First-principles data

When trigonal BeHgS2 [P3m1, trigonal] is calculated with PET-MAD-S 1.6 (machine-learned potential) (remark: without LO-TO splitting), the top optical phonon is 599 cm⁻¹.
When cassiterite (SnO2) (starting from orthorhombic Pnnm) is calculated with PBEsol (remark: without LO-TO splitting), the top optical phonon is 733 cm⁻¹. In the lab, it shows a highest zone-centre phonon of 776 cm⁻¹ (rutile, B2g Raman).
We ran PET-OMAD-S (machine-learned potential) on Pt2Al3 [P-3m1] (remark: without LO-TO splitting) and found that its top optical phonon is 345 cm⁻¹.
We ran PBEsol on zinc-blende CdSe (remark: without LO-TO splitting) and found that its top optical phonon is 167 cm⁻¹. As measured, CdSe (F-43m) has a zone-centre TO phonon of 169 cm⁻¹ (zincblende, 300 K).
We ran PBEsol on delafossite CuAlO2 [R-3m, rhombohedral] (remark: without LO-TO splitting) and found that its top optical phonon is 754 cm⁻¹. As measured, it has a highest zone-centre phonon of 767 cm⁻¹ (delafossite, powder, Raman spectroscopy).
When TcSi [P213] is calculated with PET-OMAD-S (machine-learned potential) (remark: without LO-TO splitting), the top optical phonon is 441 cm⁻¹.
We ran PBEsol on L12 TaIr3 (remark: without LO-TO splitting) and found that its top optical phonon is 179 cm⁻¹.
We ran PBEsol on zinc-blende SiGe [F-43m] (remark: without LO-TO splitting) and found that its top optical phonon is 410 cm⁻¹. As measured, Si0.5Ge0.5 (diamond-type random alloy, Fd-3m) has a highest zone-centre phonon of 490 cm⁻¹ (film, 300 K, Raman scattering).